{"formula": "Si5Sn", "sg": "P21/m, #11", "xc": "r2SCAN", "lattice constant a [angstrom]": 5.624, "length of lattice vector b [angstrom]": 3.970, "lattice parameter c [angstrom]": 11.94, "ρ [g cm⁻³]": 3.228, "average nearest-neighbor distance [angstrom]": 2.384, "lattice parameter β (conventional cell) [deg]": 90.06}
{"formula": "6H-I2Pb", "experiment": "a = 4.557 Å (10-layer polytype, X-ray diffraction); I2Pb (P-3m1): density 6.16 g/cm³ (specific gravity)", "xc": "r2SCAN+rVV10", "lattice constant a [angstrom]": 4.560, "lattice parameter c [angstrom]": 21.19, "ρ [g cm⁻³]": 6.019, "average nearest-neighbor distance [angstrom]": 3.236}
{"formula": "Ba2Bi2Zn", "sg": "Ibam, #72", "case": "(010) in-plane biaxial strain of +3%", "experiment": "Ba2Bi2Zn (Ibam): a = 7.28, b = 14.325, c = 7.089 Å (200 K, diffraction, on the paper's own axes)", "xc": "PBE", "lattice constant a [angstrom]": 7.602, "length of lattice vector b [angstrom]": 14.35, "lattice parameter c [angstrom]": 7.410, "ρ [g cm⁻³]": 6.228, "average nearest-neighbor distance [angstrom]": 3.138, "shortest Zn nearest-neighbour distance [angstrom]": 2.924}
{"formula": "Ag2O6SiTe", "sg": "R3, #146", "case": "(0001) in-plane biaxial strain of +3.6%", "xc": "LDA", "lattice constant a [angstrom]": 5.147, "lattice parameter c [angstrom]": 15.92, "ρ [g cm⁻³]": 6.376, "average nearest-neighbor distance [angstrom]": 1.936, "shortest Si nearest-neighbour distance [angstrom]": 1.812, "distance from silicon to the furthest atom in its first coordination sphere [angstrom]": 1.841}
{"formula": "PtCu3", "sg": "C2/m", "xc": "PBEsol", "lattice constant a [angstrom]": 8.565, "length of lattice vector b [angstrom]": 2.719, "lattice parameter c [angstrom]": 4.377, "ρ [g cm⁻³]": 12.89, "average nearest-neighbor distance [angstrom]": 2.545, "lattice parameter β (conventional cell) [deg]": 102.9}
{"formula": "B2 AgSc", "experiment": "a = 3.412 Å (CsCl type, 298 K)", "xc": "PBE", "lattice constant a [angstrom]": 3.436, "ρ [g cm⁻³]": 6.256, "average nearest-neighbor distance [angstrom]": 2.976}
{"formula": "AgBr2Rb", "sg": "P-3m1, #164", "xc": "PBEsol", "lattice constant a [angstrom]": 4.296, "lattice parameter c [angstrom]": 7.463, "ρ [g cm⁻³]": 4.917, "average nearest-neighbor distance [angstrom]": 3.002}
{"formula": "PtTe4Ti", "sg": "P2/m, #10", "case": "under an applied pressure of 4 GPa", "xc": "PBE+D3(BJ)", "lattice constant a [angstrom]": 5.686, "length of lattice vector b [angstrom]": 3.851, "lattice parameter c [angstrom]": 6.532, "ρ [g cm⁻³]": 8.747, "average nearest-neighbor distance [angstrom]": 2.698, "shortest Te nearest-neighbour distance [angstrom]": 2.671}
{"formula": "AlN3W2", "sg": "Immm, #71", "case": "under an applied pressure of 12 GPa", "xc": "PBEsol", "lattice constant a [angstrom]": 2.798, "length of lattice vector b [angstrom]": 4.115, "lattice parameter c [angstrom]": 9.516, "ρ [g cm⁻³]": 13.24, "average nearest-neighbor distance [angstrom]": 2.007, "shortest W nearest-neighbour distance [angstrom]": 2.099}
{"formula": "Cd3In2SnO8", "sg": "Cm", "xc": "PBEsol", "lattice constant a [angstrom]": 18.39, "length of lattice vector b [angstrom]": 3.482, "lattice parameter c [angstrom]": 6.282, "ρ [g cm⁻³]": 6.763, "average nearest-neighbor distance [angstrom]": 2.108, "lattice parameter β (conventional cell) [deg]": 96.65}
{"formula": "In2GaAlAs4", "sg": "Pmm2", "xc": "PBEsol", "lattice constant a [angstrom]": 4.156, "length of lattice vector b [angstrom]": 8.313, "lattice parameter c [angstrom]": 5.878, "ρ [g cm⁻³]": 5.119, "average nearest-neighbor distance [angstrom]": 2.513, "shortest In nearest-neighbour distance [angstrom]": 2.610}
{"formula": "AlAs5Ga4", "sg": "Imm2, #44", "case": "ε_[100] = -2.25%, uniaxial", "xc": "PBEsol", "lattice constant a [angstrom]": 3.938, "length of lattice vector b [angstrom]": 20.13, "lattice parameter c [angstrom]": 5.740, "ρ [g cm⁻³]": 4.967, "average nearest-neighbor distance [angstrom]": 2.447, "shortest Ga nearest-neighbour distance [angstrom]": 2.447}
{"formula": "C8GeSi7", "sg": "P3m1, #156", "case": "ε_[0001] = -0.75%, uniaxial", "xc": "PBE", "lattice constant a [angstrom]": 3.115, "lattice parameter c [angstrom]": 20.25, "ρ [g cm⁻³]": 3.565, "average nearest-neighbor distance [angstrom]": 1.894, "shortest Si nearest-neighbour distance [angstrom]": 1.884, "distance from silicon to the furthest atom in its first coordination sphere [angstrom]": 1.903}
{"formula": "B2 InPd", "experiment": "a = 3.249 Å (B2)", "xc": "PBEsol", "lattice constant a [angstrom]": 3.249, "ρ [g cm⁻³]": 10.71, "average nearest-neighbor distance [angstrom]": 2.814, "shortest Pd nearest-neighbour distance [angstrom]": 2.814, "distance from palladium to the furthest atom in its first coordination sphere [angstrom]": 2.814}
{"formula": "FeNi2Pt", "sg": "Pmmm, #47", "xc": "PBEsol", "lattice constant a [angstrom]": 2.600, "length of lattice vector b [angstrom]": 3.517, "lattice parameter c [angstrom]": 5.219, "ρ [g cm⁻³]": 12.82, "average nearest-neighbor distance [angstrom]": 2.496, "shortest Ni nearest-neighbour distance [angstrom]": 2.445}
{"formula": "CrMoN2", "sg": "P-3m1, #164", "case": "(0001) in-plane biaxial strain of +1.5%", "xc": "PBE", "remark": "doubtful", "lattice constant a [angstrom]": 2.837, "lattice parameter c [angstrom]": 5.354, "ρ [g cm⁻³]": 7.830, "average nearest-neighbor distance [angstrom]": 2.086, "shortest N nearest-neighbour distance [angstrom]": 2.056, "distance from nitrogen to the furthest atom in its first coordination sphere [angstrom]": 2.177}